{"compound": "niobium(IV) oxide", "space_group": "Pa-3, no. 205", "method": "DFT-r2SCAN", "density [g/cm³]": 6.430, "nearest-neighbor distance averaged over all atoms [angstrom]": 2.065, "lattice parameter along the a axis [angstrom]": 5.053, "average distance from the Nb site to its 6 nearest neighbors [angstrom]": 2.065, "experiment": "NbO2 (tetragonal, I41/a): density = 5.9 g/cm³ (theoretical density)"}
{"compound": "Al6N3P2As", "space_group": "P3m1, no. 156", "method": "DFT-r2SCAN", "density [g/cm³]": 3.089, "nearest-neighbor distance averaged over all atoms [angstrom]": 2.041, "lattice parameter along the a axis [angstrom]": 3.496, "lattice constant c [angstrom]": 17.31, "d_avg (Al site to first-shell neighbours) [angstrom]": 2.102}
{"compound": "B2 ScAl", "space_group": "Pm-3m", "system": "+1.2% biaxial strain in the (001) plane", "method": "DFT-PBEsol", "density [g/cm³]": 3.179, "nearest-neighbor distance averaged over all atoms [angstrom]": 2.901, "d_min(Al–first shell) [angstrom]": 2.901, "d_max from Al to its first coordination shell [angstrom]": 2.901, "ε_⊥ (normal to the (001) plane) [%]": -1.689}
{"compound": "Sr2LaBiO6", "space_group": "P4/mmm, no. 123", "method": "DFT-PBEsol", "density [g/cm³]": 6.078, "nearest-neighbor distance averaged over all atoms [angstrom]": 2.335, "lattice parameter along the a axis [angstrom]": 4.400, "lattice constant c [angstrom]": 8.738, "average distance from the La site to its 6 nearest neighbors [angstrom]": 2.240}
{"compound": "γ-trisilicon tetranitride", "system": "-1% biaxial strain in the (001) plane", "method": "DFT-PBE", "density [g/cm³]": 3.997, "nearest-neighbor distance averaged over all atoms [angstrom]": 1.806, "d_min(Si–first shell) [angstrom]": 1.778, "d_max from Si to its first coordination shell [angstrom]": 1.898, "ε_⊥ (normal to the (001) plane) [%]": 0.716, "experiment": "unstrained Si3N4 (cubic spinel, Fd-3m): density = 4 g/cm³ (X-ray density, X-ray diffraction)"}
{"compound": "Ta2Ru2IrCo3", "space_group": "C2/m, no. 12", "method": "DFT-PBEsol", "density [g/cm³]": 14.70, "nearest-neighbor distance averaged over all atoms [angstrom]": 2.635, "lattice parameter along the a axis [angstrom]": 9.096, "cell length b [angstrom]": 5.325, "lattice constant c [angstrom]": 5.300, "∠(a, c) of the conventional cell [deg]": 124.8}
{"compound": "Ga2AlP3", "space_group": "Cm", "method": "DFT-PBEsol", "density [g/cm³]": 3.550, "nearest-neighbor distance averaged over all atoms [angstrom]": 2.357, "lattice parameter along the a axis [angstrom]": 6.673, "cell length b [angstrom]": 11.56, "lattice constant c [angstrom]": 6.673, "∠(a, c) of the conventional cell [deg]": 109.5}
{"compound": "Ga4N3P", "space_group": "P3m1, no. 156", "method": "DFT-PBEsol", "density [g/cm³]": 5.500, "nearest-neighbor distance averaged over all atoms [angstrom]": 1.995, "lattice parameter along the a axis [angstrom]": 3.327, "lattice constant c [angstrom]": 11.09, "d_avg (Ga site to first-shell neighbours) [angstrom]": 1.994}
{"compound": "Ba2SeI2", "space_group": "Ibam, no. 72", "method": "DFT-PBE", "density [g/cm³]": 4.133, "nearest-neighbor distance averaged over all atoms [angstrom]": 3.274, "lattice parameter along the a axis [angstrom]": 8.887, "cell length b [angstrom]": 13.33, "lattice constant c [angstrom]": 8.238, "average distance from the Se site to its 4 nearest neighbors [angstrom]": 3.111}
{"compound": "Al3PAs2", "space_group": "Imm2", "method": "DFT-PBEsol", "density [g/cm³]": 3.283, "nearest-neighbor distance averaged over all atoms [angstrom]": 2.401, "lattice parameter along the a axis [angstrom]": 3.970, "cell length b [angstrom]": 11.90, "lattice constant c [angstrom]": 5.605, "average distance from the Al site to its 4 nearest neighbors [angstrom]": 2.430}
{"compound": "TaSnS2Te2", "space_group": "P-6m2, no. 187", "method": "rev-vdW-DF2", "density [g/cm³]": 6.999, "nearest-neighbor distance averaged over all atoms [angstrom]": 2.731, "lattice parameter along the a axis [angstrom]": 3.648, "lattice constant c [angstrom]": 12.74, "average distance from the Ta site to its 6 nearest neighbors [angstrom]": 2.800}
{"compound": "bcc vanadium metal", "method": "DFT-PBEsol", "density [g/cm³]": 6.533, "nearest-neighbor distance averaged over all atoms [angstrom]": 2.562, "lattice parameter along the a axis [angstrom]": 2.959, "average distance from the V site to its 8 nearest neighbors [angstrom]": 2.562, "experiment": "density = 6.1 g/cm³ (bcc), a = 3.039 Å (293 K)"}
{"compound": "fcc elemental iron", "space_group": "Fm-3m, no. 225", "method": "DFT-PBE", "remark": "not the ground state", "density [g/cm³]": 8.801, "nearest-neighbor distance averaged over all atoms [angstrom]": 2.461, "lattice parameter along the a axis [angstrom]": 3.480, "average distance from the Fe site to its 12 nearest neighbors [angstrom]": 2.461, "experiment": "density = 7.65 g/cm³ (γ, fcc, high-temperature phase), a = 3.64 Å (γ, fcc)"}
{"compound": "Ag2PbBiI", "space_group": "P3m1, no. 156", "method": "rev-vdW-DF2", "density [g/cm³]": 8.107, "nearest-neighbor distance averaged over all atoms [angstrom]": 2.947, "lattice parameter along the a axis [angstrom]": 4.682, "lattice constant c [angstrom]": 8.187, "average distance from the Bi site to its 7 nearest neighbors [angstrom]": 3.001}
{"compound": "CsCl-type LiAu", "space_group": "Pm-3m", "method": "DFT-r2SCAN", "density [g/cm³]": 11.60}
{"compound": "Si3GeAs4SeO", "space_group": "P1, no. 1", "method": "DFT-PBEsol", "density [g/cm³]": 3.988, "nearest-neighbor distance averaged over all atoms [angstrom]": 2.139, "lattice parameter along the a axis [angstrom]": 6.186, "cell length b [angstrom]": 6.406, "lattice constant c [angstrom]": 6.413, "average distance from the As site to its 3 nearest neighbors [angstrom]": 2.391}
{"compound": "Na4BaCS", "space_group": "P-6m2, no. 187", "method": "DFT-PBEsol", "density [g/cm³]": 2.589, "nearest-neighbor distance averaged over all atoms [angstrom]": 2.731, "lattice parameter along the a axis [angstrom]": 4.914, "lattice constant c [angstrom]": 8.382, "average distance from the Ba site to its 3 nearest neighbors [angstrom]": 2.837}
{"compound": "PtPdGeSi", "space_group": "Pm, no. 6", "method": "DFT-PBEsol", "density [g/cm³]": 10.85, "nearest-neighbor distance averaged over all atoms [angstrom]": 2.445, "lattice parameter along the a axis [angstrom]": 5.636, "cell length b [angstrom]": 3.586, "lattice constant c [angstrom]": 6.093, "∠(a, c) of the conventional cell [deg]": 90.13}
{"compound": "V2Se5", "space_group": "I4/mmm", "method": "DFT-PBEsol", "density [g/cm³]": 3.522, "nearest-neighbor distance averaged over all atoms [angstrom]": 2.303, "lattice parameter along the a axis [angstrom]": 6.386, "lattice constant c [angstrom]": 11.49, "average distance from the Se site to its 2 nearest neighbors [angstrom]": 2.323}
{"compound": "GaP", "space_group": "P-6m2", "method": "DFT-PBE", "density [g/cm³]": 4.656, "nearest-neighbor distance averaged over all atoms [angstrom]": 2.620, "lattice parameter along the a axis [angstrom]": 3.654, "lattice constant c [angstrom]": 3.106, "min. NN distance for Ga [angstrom]": 2.620, "experiment": "GaP (cubic, F-43m): density = 4.138 g/cm³ (300 K)"}
{"compound": "L12 TiCo3", "space_group": "Pm-3m", "method": "DFT-PBEsol", "density [g/cm³]": 8.381, "nearest-neighbor distance averaged over all atoms [angstrom]": 2.506, "lattice parameter along the a axis [angstrom]": 3.544, "average distance from the Co site to its 12 nearest neighbors [angstrom]": 2.506, "experiment": "a = 3.614 Å (diffraction)"}
{"compound": "NbPI", "space_group": "P-6m2", "method": "rev-vdW-DF2", "density [g/cm³]": 5.517, "nearest-neighbor distance averaged over all atoms [angstrom]": 2.649, "lattice parameter along the a axis [angstrom]": 3.715, "lattice constant c [angstrom]": 12.63, "average distance from the Nb site to its 6 nearest neighbors [angstrom]": 2.670}
{"compound": "Ti2GaSi", "space_group": "P6_3/mmc, no. 194", "method": "DFT-PBEsol", "density [g/cm³]": 4.810, "nearest-neighbor distance averaged over all atoms [angstrom]": 2.524, "lattice parameter along the a axis [angstrom]": 3.356, "lattice constant c [angstrom]": 13.70, "average distance from the Si site to its 6 nearest neighbors [angstrom]": 2.458}
{"compound": "AlSb", "space_group": "F-43m", "system": "-0.8% uniaxial strain along [110]", "method": "DFT-PBE", "density [g/cm³]": 4.126, "nearest-neighbor distance averaged over all atoms [angstrom]": 2.686, "d_min(Sb–first shell) [angstrom]": 2.686, "d_max from Sb to its first coordination shell [angstrom]": 2.692, "strain averaged over the two transverse directions [%]": 0.195, "experiment": "unstrained AlSb (zincblende, F-43m): density = 4.25 g/cm³"}